Calculated properties

formula	symmetry	case	theory	K0 [GPa]	experiment
LaScO3	P-6m2	-	PBE	109	-
CdHg3S4	Cm	-	PBEsol	60	-
rock salt strontium monotelluride	Fm-3m, cubic	(111) in-plane biaxial strain of +2.4%	PBEsol	32	unstrained SrTe (Fm-3m): bulk modulus 40 GPa
AlB2-type VB2	P6/mmm	-	PET-OMAD-S (machine-learned potential)	283	bulk modulus 262 GPa (high-pressure X-ray diffraction)